DFT results

FeTi3As2 (space group P-4m2, No. 115) by r2SCAN => magnetic moment 0.00 Bohr magnetons per atom
Ni4BaO8 (space group R-3m, No. 166) by r2SCAN+U => mean atomic volume 13.7 A^3/atom
MnSr2O4 (space group I4/mmm, No. 139) by r2SCAN => bulk modulus 139 GPa [expt.: bulk modulus = 129 GPa (layered perovskite, quoted from earlier high-pressure experiment)]
InAs by r2SCAN => crystal density 5.53 g/cm³, E_hull (compound itself excluded from the hull) -309 meV per atom, cohesive energy of the solid 3.02 eV/atom [expt.: density = 5.67 g/cm³ (cubic, 298 K), cohesive energy = 139.8 kcal/mol (sphalerite, heat of atomization from formation and evaporation heats)]
Sc6MgNi2 (space group Immm), (011) surface, no spin by r2SCAN => surface energy 1.36 J/m2
Gd3Co2Ge4 (space group C2/m) by PBEsol+DMFT at 600 K with a fixed double counting => magnetic-ion PDOS normalized to the total DOS at the poorer DMFT gap edge (0 when the gap is absent or determined by a wide band) 0.00 %
CaMgZn (space group Amm2) by r2SCAN => calculated bandgap energy 0.00 eV
antifluorite Rb2Te (space group Fm-3m) by r2SCAN => E_f -1.21 eV/atom
CoFeY (space group Imma, No. 74) by r2SCAN => bulk modulus 106 GPa
Bi2CaO4 (space group C2/m, No. 12) by r2SCAN+rVV10 => shear elastic modulus 32 GPa, Young's modulus 81 GPa
Tl6TeO12 (space group R-3, No. 148) by r2SCAN => crystal density 9.91 g/cm³, E_hull (compound itself excluded from the hull) -26 meV per atom, cohesive energy of the solid 3.46 eV/atom
Mn3Hf2Ge (space group P6_3/mmc, No. 194), (0001) surface by r2SCAN => surface energy 2.39 J/m2
LiMgN (space group Pnma) by r2SCAN => bulk modulus 104 GPa
Li2CuSb (space group F-43m), (331) surface by r2SCAN+rVV10 (remark: may be polar) => surface energy 0.74 J/m2
perovskite HfCdO3 by r2SCAN => mean atomic volume 12.4 A^3/atom
Zr4BN3 (space group Pm-3m) by r2SCAN => crystal density 6.87 g/cm³, E_hull (compound itself excluded from the hull) 21 meV per atom, cohesive energy of the solid 7.08 eV/atom, total density of states (TDOS) at EF 0.30 per eV per atom
Sr3ZnAs2O9 (space group P-3m1) by r2SCAN => shear elastic modulus 93 GPa, Young's modulus 231 GPa
MnMg3Te4 (space group I-42m, No. 121) by r2SCAN => E_f -0.94 eV/atom
Zn2HgTe2S (space group Cmc2_1, No. 36), (110) surface by r2SCAN+rVV10 => surface energy 0.34 J/m2
NiB (space group Cmcm, No. 63), temperature: 1600 by PET-MAD, by classical dynamics at 300 K => linear thermal expansion coefficient at 300 K from molecular dynamics with a universal interatomic potential 13.7 10⁻⁶/K
Ir3Co5 (space group C2/c, No. 15) by r2SCAN => shear elastic modulus 115 GPa, Young's modulus 301 GPa
AlGaMgS4 (space group I-4, No. 82) by r2SCAN => bulk modulus 45 GPa
B2 RuAl (space group Pm-3m), (110) surface by r2SCAN => surface energy 2.44 J/m2
Al4CdAs4S (space group Cm, No. 8) by r2SCAN+rVV10 => bulk modulus 74 GPa